Bi₂InO₄F (#12) was studied in r²SCAN, where its volume equals 14.1 Å³ per atom. Co2Ge3 (C2/c) was studied in r²SCAN, where its volume equals 14.7 Å³ per atom. Within r²SCAN, MgHf₂N₃ (#62) is found to have a volume of 11.2 Å³ per atom. Within vdW-DF-cx, Sb4O(NO3)(PO4)3 (Cm) is found to have a volume of 13.8 Å³ per atom. Within r²SCAN, scandium dioxide (#12) is found to have a volume of 10.6 Å³ per atom. Ta₆Nb (#148) was studied in r2SCAN+rVV10, where its volume equals 17.9 Å³ per atom. VRh (Cmmm) was studied in r²SCAN, where its volume equals 13.4 Å³ per atom. Experimentally, VRh (P4/mmm) has a volume of 13.58 Å³/atom (diffraction). boron thiophosphate (#23) was studied in r2SCAN+rVV10, where its volume equals 21.6 Å³ per atom. Experiment gives it a volume of 22.15 Å³/atom (diffraction).